Simulation summary

With r2SCAN meta-GGA, we obtain for MgScCu2(110) surface (Fm-3m) (8.9 Å thick layer) a calculated energy band gap of 0.00 eV.
Calculations on Ba2Sr2RhAu (P-4m2) with HSEsol yield a calculated energy band gap of 0.00 eV.
With r2SCAN meta-GGA, we obtain for PbSeO4(001) surface (P21/c) (10.5 Å thick layer) a calculated energy band gap of 4.10 eV. In experiments on bulk PbSeO4 (P21/c), the band gap is 4.3 eV (powder, diffuse reflectance).
Calculations on MgCd4S3Te2 (I-4m2) with r2SCAN+D3(BJ)-ATM yield a calculated energy band gap of 1.40 eV.
With r2SCAN+SOC, we obtain for NaCa3Bi2H (Immm) a calculated energy band gap of 0.86 eV.
Calculations on Ga2S5 (I4/m) with HSE06 hybrid DFT yield a calculated energy band gap of 2.88 eV.
Calculations on a (010) surface slab of Ru3Ga2Al (~13 Å slab cut parallel to {110} of the cubic parent structure, with Si occupying the outermost Ga sites) with HISS yield a calculated energy band gap of 0.00 eV.
Calculations on Co8Fe4Si3Ge (P4/mmm) with r2SCAN meta-GGA yield a calculated energy band gap of 0.00 eV.